HfZrTiNi3PdAs4 (#6) by DFT-r2SCAN → principal EFG component Vzz at the Hf site -8.78 ×10²¹ V/m², EFG asymmetry (Hf) 0.20, magnitude of the Hf quadrupole coupling constant 716 MHz, highest ν_NQR(Hf) 153 MHz, principal EFG component Vzz at the Zr site 5.65 ×10²¹ V/m², EFG asymmetry (Zr) 0.91
CaHf(PO4)2 (#62) by DFT-r2SCAN → principal EFG component Vzz at the Ca site -4.70 ×10²¹ V/m², EFG asymmetry (Ca) 0.70, magnitude of the Ca quadrupole coupling constant 4.64 MHz, highest ν_NQR(Ca) 0.942 MHz, principal EFG component Vzz at the Hf site -14.9 ×10²¹ V/m², EFG asymmetry (Hf) 0.67
Fe5Si (#123) by DFT-r2SCAN → interband contribution to ε2 at 3 eV 15, interband contribution to ε2 at 5 eV 6.4
Hf2Pd3Cu4 (C2/m) by DFT-r2SCAN → DOS at the Fermi level (SOC included) 0.29 per eV per atom
Fe3Rh4In (#123) by DFT-r2SCAN → 5p-projected electron count per In site in the occupied bands 2.4, indium 5p band centre (filled states only, Fermi level at zero) -4.13 eV
RhPd2Au (#166) by DFT-r2SCAN → volume per atom 15.4 Å^3/atom
La4MgCo (F-43m) by DFT-r2SCAN → magnitude of the Co quadrupole coupling constant 50.1 MHz, highest ν_NQR(Co) 10.7 MHz
La6MgGe2Se14 (#143) by DFT-HSE06 → calculated band gap 2.18 eV
RaFeN3 (#63) by DFT-r2SCAN → magnitude of ms(Fe) with SOC 2.51 μ_B
Au2ReCl8 (#2) by r2SCAN+rVV10 → heat of formation -0.58 eV atom⁻¹
FrY2CuS4 (Cmcm) by DFT-r2SCAN → average Fr Bader charge 0.80 e, average Y Bader charge 2.03 e, average Cu Bader charge 0.47 e, average S Bader charge -1.33 e
RbVO2(SO4) (#19) by DFT-r2SCAN → 2p-projected electron count per O site in the occupied bands 4.8, DOS-weighted average of E − E_VBM over occupied O 2p states -2.52 eV
GdCoOsSi2 (#119) by DFT-r2SCAN → magnitude of the Co quadrupole coupling constant 11.1 MHz, highest ν_NQR(Co) 2.37 MHz, principal EFG component Vzz at the Si site -2.56 ×10²¹ V/m², EFG asymmetry (Si) 0.50
VOF (vanadium(III) oxyfluoride) (#31) by r2SCAN+U shifted to the HSE06 gap → calculated optical absorption onset relative to Eg 0.05 eV, direct absorption onset at α = 10 μm⁻¹ 2.35 eV, direct optical absorption coefficient α at λ = 589 nm 0.00 per μm, ideal solar cell efficiency η (thickness L = 0.5 μm, direct absorption) 19.5 %
LiNi2O4 (#74) by r2SCAN+U → electron effective mass along [100] 1.6 m_0, effective electron mass in the b direction 2.6 m_0, me* along c 6.6 m_0
CeCoIn5 (#123) by DFT-r2SCAN → C11 120 GPa, C12 27.0 GPa, C13 42.7 GPa, C33 127 GPa, C44 37.9 GPa, C66 43.6 GPa
LaMg3Ge2 (C2/m) by DFT-r2SCAN → bulk modulus B 58 GPa
La2CuGaS5 (Cmc21) by DFT-r2SCAN → electron band mass 0.76 m_0
Ca2Ag7Al12 (P-6) by DFT-r2SCAN → mean atoms-in-molecules (AIM) basin volume for Ca 14.5 Å³, mean atoms-in-molecules (AIM) basin volume for Ag 29.3 Å³, mean atoms-in-molecules (AIM) basin volume for Al 12.9 Å³
NpZr2F11 (Ibam) by r2SCAN+U → magnitude of ms(Np) with SOC 3.39 μ_B, total spin magnetic moment with spin-orbit coupling 3.89 μB per formula unit
Ba3ZrRuO7 (#107) by DFT-r2SCAN → Drude plasma energy ħΩ_p 1.68 eV, Fermi velocity vF (rms) 3.44 ×10⁵ m/s, figure of merit ρ0λ 63.3 ×10⁻¹⁶ Ω m², lowest free-carrier plasma energy 0.06 eV, largest intraband plasma frequency 2.06 eV, ρ × λ (best axis) 42.2 ×10⁻¹⁶ Ω m²
Cs4PbCl6 (#167) by DFT-HSE06 → calculated band gap 5.18 eV [observed: optical gap = 4.37 eV (optical absorption)]
Ca4GeN4 (#2) by DFT-r2SCAN → electron DOS effective mass 0.37 m_0, NC (300 K) 5.6e+18 cm⁻³, energy of the next conduction band above the lowest one 1.04 eV, effective hole mass 2.7 m_0, hole DOS effective mass 4.5 m_0, valence band effective density of states Nv at 300 K 2.4e+20 cm⁻³
TaI2Cl2 (#71) by r2SCAN+rVV10 shifted to the HSE06 gap → refractive index at 589 nm for light polarized along a 2.83, b-axis refractive index at 589 nm 2.51, real part of the refractive index for E ∥ c at 589 nm 2.54